DFT results

B2 CuY by r²SCAN+rVV10 -> cell parameter a 3.448 angstrom [lab value: a = 3.476 Å (CsCl type, 298 K)]
MnBaO3 [P63mc, no. 186] by PBE+D3 (remark: the highest polar mode's) -> TO(Γ) frequency 589 cm^-1
VNa3B6O13 [P212121, no. 19] by AM05 -> theoretical lowest direct bandgap 3.57 eV
rock-salt TiN by SCAN -> shear modulus (isotropic average) 204 GPa, Young's modulus of a randomly oriented polycrystal 499 GPa, polycrystalline Poisson's ratio ν 0.224, elastic tensor component C11 634 GPa, elastic tensor component C12 136 GPa, elastic tensor component C13 136 GPa [lab value: shear modulus 176.2 GPa, Young's modulus 345 GPa, Poisson's ratio 0.19 (cubic), C11 625 GPa (cubic), C12 165 GPa (cubic)]
YAl2 [Fd-3m] by optB86b-vdW -> K0 83 GPa [lab value: bulk modulus 80 GPa]
Ni3La4O10 [Cmce, no. 64] by vdW-DF-cx -> μ_spin(Ni) 0.00 Bohr magnetons
Co3Lu [R-3m, no. 166] by r2SCAN -> enthalpy of formation -0.15 eV per atom
InSmBa2Se5 [Cmc21, no. 36], geometry from r2SCAN plus rVV10 nonlocal correlation by PBE0 (remark: 4f levels left out) -> theoretical energy gap 2.62 eV
OsSb2 [Pnnm] by r2SCAN -> cell volume per atom 21.7 Å³/atom [lab value: volume 21.26 Å³/atom (diffraction)]
NiMn [P4/mmm, no. 123] by BEEF-vdW -> cell volume per atom 12.1 Å³/atom [lab value: volume 11.89 Å³/atom (diffraction)]
MgBr2 [P-3m1, no. 164] by r2SCAN -> cell parameter a 3.845 angstrom, lattice constant c 6.526 angstrom [lab value: a = 3.82 Å (CdI2 type)]
olivine-type MgLiPO4 by revPBE+D3 -> enthalpy of formation -2.55 eV per atom